DFT results

According to MACE-MPA-0 (machine-learned potential), HfNb2O6 (P-3m1) (remark: without LO-TO splitting) has a highest phonon wavenumber at q = 0 (without LO–TO splitting) of 536 cm-1. According to MACE-MPA-0+D3(BJ) (machine-learned potential), zinc-blende ZnS (F-43m) (remark: without LO-TO splitting) has a highest phonon wavenumber at q = 0 (without LO–TO splitting) of 272 cm-1. As measured, it has a highest zone-centre phonon of 277 cm⁻¹ (Raman scattering at room temperature). At the DFT (r2SCAN) level, K4ZnP2 (R-3m) (+1% biaxial strain in the (0001) plane) (remark: without LO-TO splitting) shows a highest phonon wavenumber at q = 0 (without LO–TO splitting) of 418 cm-1. When unstrained K4ZnP2 (R-3m) is measured, the highest zone-centre phonon is 415 cm⁻¹ (powder, far-infrared absorption). At the PBE+D3(BJ) level, 1T-SnSe2 (P-3m1) (+0.5% uniaxial strain along [1-100]) (remark: without LO-TO splitting) shows a highest phonon wavenumber at q = 0 (without LO–TO splitting) of 240 cm-1. At the DFT-PBEsol level, RuNiAl2 (P4/mmm) (-0.5% uniaxial strain along [100]) (remark: without LO-TO splitting) shows a highest phonon wavenumber at q = 0 (without LO–TO splitting) of 386 cm-1. According to rVV10, Au5HCl4 (I4/mmm) (on the lattice of Au5HBr4) (remark: without LO-TO splitting) has a highest phonon wavenumber at q = 0 (without LO–TO splitting) of 183 cm-1. According to DFT-PBE, a sheet of NbWTe4 (+1.5% biaxial strain in its plane) (remark: without LO-TO splitting) has a highest phonon wavenumber at q = 0 (without LO–TO splitting) of 250 cm-1. According to DFT-PBEsol, AgNaO (P4/mmm) (remark: without LO-TO splitting) has a highest phonon wavenumber at q = 0 (without LO–TO splitting) of 592 cm-1. According to DFT-PBE, chalcopyrite AgInSe2 (remark: doubtful; without LO-TO splitting) has a highest phonon wavenumber at q = 0 (without LO–TO splitting) of 192 cm-1. In the lab, it shows a highest zone-centre phonon of 219 cm⁻¹ (single crystal, polarised far-infrared reflectivity at room temperature). At the SevenNet-l3i5 (machine-learned potential) level, Pd2Ni2GeSi (P-6) (remark: without LO-TO splitting) shows a highest phonon wavenumber at q = 0 (without LO–TO splitting) of 369 cm-1. At the PET-OMAD-S (machine-learned potential) level, CsCl-type ZrRu (-1.2% biaxial strain in the (001) plane) (remark: without LO-TO splitting) shows a highest phonon wavenumber at q = 0 (without LO–TO splitting) of 188 cm-1. At the SevenNet-l3i5 (machine-learned potential) level, HfNbO4 (Pc) (remark: without LO-TO splitting) shows a highest phonon wavenumber at q = 0 (without LO–TO splitting) of 637 cm-1. At the PBE+D3(BJ) level, ZrTiS2Se2 (P3m1) (-3% biaxial strain in the (0001) plane, other dimensions held) (remark: without LO-TO splitting) shows a highest phonon wavenumber at q = 0 (without LO–TO splitting) of 368 cm-1. According to DFT (r2SCAN), WMo2C3 (P-6m2) (at 6 GPa) (remark: without LO-TO splitting) has a highest phonon wavenumber at q = 0 (without LO–TO splitting) of 734 cm-1. According to PBE+D3(BJ), MgH4ZnO4 (P2/m) (-2.4% biaxial strain in the (100) plane) (remark: without LO-TO splitting) has a highest phonon wavenumber at q = 0 (without LO–TO splitting) of 3733 cm-1. At the r2SCAN+rVV10 level, ordered Sn0.5Si0.5O2 (P63mc) (remark: without LO-TO splitting) shows a highest phonon wavenumber at q = 0 (without LO–TO splitting) of 1170 cm-1. According to DFT (r2SCAN), a nanosheet of B2PN (-3% biaxial strain in its plane) (remark: without LO-TO splitting) has a highest phonon wavenumber at q = 0 (without LO–TO splitting) of 1393 cm-1. At the DFT-PBE level, CrH2 (Fm-3m) (remark: not the ground state; without LO-TO splitting) shows a highest phonon wavenumber at q = 0 (without LO–TO splitting) of 1357 cm-1. At the DFT (r2SCAN) level, ZrN (P63/mmc) (remark: without LO-TO splitting) shows a highest phonon wavenumber at q = 0 (without LO–TO splitting) of 622 cm-1. At the PET-OMat-S (machine-learned potential) level, ordered Cd0.5Zn0.5Se (P3m1) (remark: without LO-TO splitting) shows a highest phonon wavenumber at q = 0 (without LO–TO splitting) of 195 cm-1. At the PET-MAD-S 1.6 (machine-learned potential) level, ZrWMo4N6 (P3m1) (remark: without LO-TO splitting) shows a highest phonon wavenumber at q = 0 (without LO–TO splitting) of 570 cm-1. According to PBE+D3(BJ), CaMgAsI (Pmm2) (remark: without LO-TO splitting) has a highest phonon wavenumber at q = 0 (without LO–TO splitting) of 340 cm-1. According to MACE-MPA-0 (machine-learned potential), CsInOS (Pmm2) (remark: without LO-TO splitting) has a highest phonon wavenumber at q = 0 (without LO–TO splitting) of 334 cm-1. At the DFT-PBE level, Ti2SiGe (C2/m) (+2.4% biaxial strain in the (001) plane) (remark: without LO-TO splitting) shows a highest phonon wavenumber at q = 0 (without LO–TO splitting) of 363 cm-1. At the PBE+D3 level, 2H-GaSb (+2.4% uniaxial strain along [11-20], other dimensions held) (remark: without LO-TO splitting) shows a highest phonon wavenumber at q = 0 (without LO–TO splitting) of 226 cm-1. Experiment gives unstrained GaSb (zinc blende, F-43m) a highest zone-centre phonon of 225.6 cm⁻¹ (Raman scattering). At the PET-MAD-S 1.6 (machine-learned potential) level, MgCdW2O6 (R3) (remark: without LO-TO splitting) shows a highest phonon wavenumber at q = 0 (without LO–TO splitting) of 739 cm-1. According to DFT-PBE, HfSiC2 (P3m1) (remark: without LO-TO splitting) has a highest phonon wavenumber at q = 0 (without LO–TO splitting) of 837 cm-1. At the rigid-ion Morse (force field) level, tetragonal perovskite BaTiO3 (at 2 GPa) (remark: doubtful; without LO-TO splitting) shows a highest phonon wavenumber at q = 0 (without LO–TO splitting) of 654 cm-1. In experiments on BaTiO3 (tetragonal perovskite, P4mm) at ambient pressure, the highest zone-centre phonon is 520 cm⁻¹ (powder, 300 K, Raman spectroscopy). At the PBE+D3(BJ)-ATM level, In2GaAlSe6 (P-6m2) (remark: without LO-TO splitting) shows a highest phonon wavenumber at q = 0 (without LO–TO splitting) of 350 cm-1. At the DFT-PBEsol level, KLuS2 (R-3m) (+3% biaxial strain in the (10-10) plane) (remark: without LO-TO splitting) shows a highest phonon wavenumber at q = 0 (without LO–TO splitting) of 272 cm-1. When unstrained KLuS2 (R-3m) is measured, the highest zone-centre phonon is 287 cm⁻¹ (single crystal, 300 K, Raman). According to PBE+D3(BJ), InAlAsSb (Pmm2) (remark: without LO-TO splitting) has a highest phonon wavenumber at q = 0 (without LO–TO splitting) of 329 cm-1. At the EAM (force field) level, CoAg (Cmmm) (remark: without LO-TO splitting) shows a highest phonon wavenumber at q = 0 (without LO–TO splitting) of 235 cm-1.